DFT results

L12 Pd3Fe (Pm-3m) | DFT-r2SCAN | DOS near EF (about ±0.2 eV) 0.617 states/eV per atom | Fermi velocity averaged over the Fermi surface 3.882 10⁵ m/s | spin polarisation of the electronic states near the Fermi level -48.91 % | highest spin magnetic moment among all atomic sites 3.506 μ_B; vs experimental value: ordered moment 2.72 μB (Cu3Au type, for Fe, ordered state)
CdMn2Te3 (#156) | DFT-PBE | DOS near EF (about ±0.4 eV) 0.295 states/eV per atom | highest spin magnetic moment among all atomic sites 4.087 μ_B
Li2GaBC2 (P-6m2) | DFT (LDA) | DOS near EF (about ±0.2 eV) 0.105 states/eV per atom
δ-TiH2 (Fm-3m) | WC | DOS near EF (about ±0.2 eV) 0.583 states/eV per atom | Fermi velocity averaged over the Fermi surface 1.904 10⁵ m/s | isotropically averaged Drude plasma energy 2.865 eV | bulk resistivity × MFP, directional mean 10.91 10⁻¹⁶ Ω m²
PbGeTi2O6 (#107), biaxial ε∥ = -3%, (001) plane | DFT-PBE | a-axis length 5.195 Å | lattice parameter c 10.23 Å | mass per unit volume 5.673 g cm⁻³ | mean distance to the closest neighbouring atom 1.942 Å | distance from titanium to the closest atom in its first coordination shell 1.726 Å | distance from titanium to the furthest atom in its first coordination sphere 1.726 Å
Mg2GeSiN4 (#7), +0.75% uniaxial deformation along [001] | DFT-PBE | E_strain 0.418 meV per atom | uniaxial tensile stress (negative in compression) 1.666 GPa
rocksalt CdS | DFT-PBEsol | mass per unit volume 6.064 g cm⁻³ | mean distance to the closest neighbouring atom 2.704 Å | a-axis length 5.409 Å | mean bond length between the Cd site and its 6 nearest neighbours 2.704 Å; vs experimental value: a = 5.464 Å (powder); CdS (wurtzite, P63mc): density 4.84 g/cm³
GeS, 2D slab | HSE06@PBE | ionization potential 5.52 eV
CaCdCoAs2 (#119) | MACE-MPA-0 (machine-learned potential) | enthalpy of formation -0.27 eV per atom
Hf3Zr4Si (Pmm2) | DFT-PBE | mass per unit volume 8.882 g cm⁻³ | mean distance to the closest neighbouring atom 2.998 Å | a-axis length 3.231 Å | b 9.891 Å | lattice parameter c 5.432 Å | mean bond length between the Si site and its 12 nearest neighbours 3.073 Å
Sr3NiFe2O6 (#123) | SevenNet-l3i5 (machine-learned potential) | G_Hill 47.85 GPa | E_Hill 122.2 GPa | C11 168.8 GPa | C12 94.26 GPa | C13 41.76 GPa | C33 142.7 GPa
alpha-NiS (#194) | DFT-PBEsol | lowest ω_opt(Γ) (< 0 if imaginary) 94.15 cm^-1